Q: What does SevenNet-l3i5 (machine-learned potential) give for VNiAs [F4̄3m, no. 216] (on the lattice of VNiSb)?
A: The longitudinal speed of sound in a polycrystal is 4.656 km/s, the transverse speed of sound in a polycrystal is 2.031 km/s and the elastic Debye temperature is 264.9 K.

Q: What does PBEsol give for Zn₅SSe₂Te₂ [Imm2, no. 44] (-1.6% uniaxial strain along [100])?
A: The hole mass (harmonic mean over directions) is 0.212 m_e, the energy relative to the unstrained cell is 1.595 meV/atom and the uniaxial stress, positive in tension is -1.250 GPa.

Q: What does SevenNet-l3i5 (machine-learned potential) give for Hf₂Zr₃O₁₀ [I4/mmm, no. 139] (+0.75% biaxial strain in the (001) plane)?
A: The volume is 11.3 Å³ per atom.

Q: What does PBEsol give for VSe [Fm-3m] (remark: not the ground state)?
A: The bulk modulus is 80 GPa.

Task: estimate the PBE result for La₅ScO₉ [P3m1, no. 156].
Answer: mean electron effective mass 1.85 electron masses

Q: What does r²SCAN give for SiSn [P3m1, no. 156]?
A: The volume is 27.2 Å³ per atom.

Q: What does MACE-MPA-0 (machine-learned potential) give for InGa₄AlSb₆ [P3m1, no. 156]?
A: The bulk modulus is 47 GPa.

Q: What does PBEsol give for Cu₂CdPbO₄ [P4mm, no. 99]?
A: The net magnetic moment is 0.00 μB per atom.

Q: What does PBEsol give for NiFe [C2/m] (-0.75% biaxial strain in the (001) plane)?
A: The volume is 10.7 Å³ per atom.
In the lab, unstrained NiFe (P4/mmm) shows a volume of 11.49 Å³/atom (diffraction).

Q: What does r2SCAN+D3(BJ) give for Hf₃TiSe₈ [C2/m, no. 12] (+3% shear strain between [100] and [010])?
A: The mean distance to the nearest neighbour is 2.622 Å, the shortest distance from Ti to its first shell of neighbours is 2.582 Å and the longest distance from Ti to its first shell of neighbours is 2.587 Å.

Task: estimate the PBE result for MgPd₃ [Cmmm, no. 65] (-1.2% uniaxial strain along [001]).
Answer: uniaxial stress, positive in tension -0.939 GPa

Task: estimate the PET-OMAD-S (machine-learned potential) result for AlB₃N₄ [Imm2, no. 44] (remark: doubtful: it includes the strain energy of another functional's geometry).
Answer: formation energy -0.89 eV per atom

Q: What does r²SCAN give for Pt₆GaPb [P4/mmm, no. 123] (+1.5% biaxial strain in the (100) plane)?
A: The density of states within about 0.2 eV of the Fermi level is 0.494 states/eV per atom, the energy relative to the unstrained cell is 4.250 meV/atom and the mean in-plane stress, positive in tension is 2.593 GPa.

Task: estimate the r²SCAN result for P₂MnFeO₆ [R3m, no. 160].
Answer: largest spin moment on one atom 4.274 μB

Task: estimate the PBEsol result for TiVSi2 [Immm] (+1% uniaxial strain along [001]).
Answer: volume 13.4 Å³ per atom

Q: What does rSCAN give for Ge₂As₂Te₅ [P3̄m1, no. 164] (remark: doubtful: the gap is so narrow that the bands may be inverted)?
A: The hole mass (harmonic mean over directions) is 0.060 m_e.

Q: What does PBEsol give for ZnCdV₂O₇ [C2/m, no. 12] (C2 order with 67% unlike pairs)?
A: The density is 4.571 g/cm³, the mean distance to the nearest neighbour is 1.789 Å, the lattice constant a is 10.71 Å, the lattice constant b is 8.803 Å, the lattice constant c is 6.652 Å and the β of the conventional cell is 114.9 °.

Task: estimate the PET-OMAD-S (machine-learned potential) result for Ag₃Hg₃Sn₂ [Pmm2, no. 25].
Answer: shear modulus (Hill average) 7.70 GPa and Young's modulus (Hill average) 22.24 GPa

Task: estimate the r²SCAN result for Sn2CGe [P-4m2] (at 3 GPa).
Answer: lattice constant a 3.885 Å, lattice constant c 5.599 Å, density 6.328 g/cm³, mean distance to the nearest neighbour 2.334 Å, shortest distance from Ge to its first shell of neighbours 2.537 Å and longest distance from Ge to its first shell of neighbours 2.537 Å

Task: estimate the PBEsol result for AgMg₂GaSe₄ [Pmn2₁, no. 31] (+3.6% biaxial strain in the (010) plane).
Answer: mean electron effective mass 0.13 electron masses

Task: estimate the LDA (VWN) result for Pd [Fm3̄m, no. 225].
Answer: density of states within about 0.2 eV of the Fermi level 2.246 states/eV per atom and mean Fermi velocity 2.787 10⁵ m/s

Q: What does HSEsol give for BaCaTi₂O₆ [P4mm, no. 99] (-3% biaxial strain in the (001) plane)?
A: The calculated smallest direct gap is 4.019 eV.

Task: estimate the AM05 result for Al₂NP [P3m1, no. 156].
Answer: volume 15.0 Å³ per atom

Task: estimate the LDA result for Bi₂SbS₃ [P3m1, no. 156].
Answer: shear modulus (Hill average) 26.26 GPa, Young's modulus (Hill average) 66.92 GPa, elastic constant C11 99.10 GPa, elastic constant C12 38.58 GPa, elastic constant C13 33.82 GPa and elastic constant C33 55.35 GPa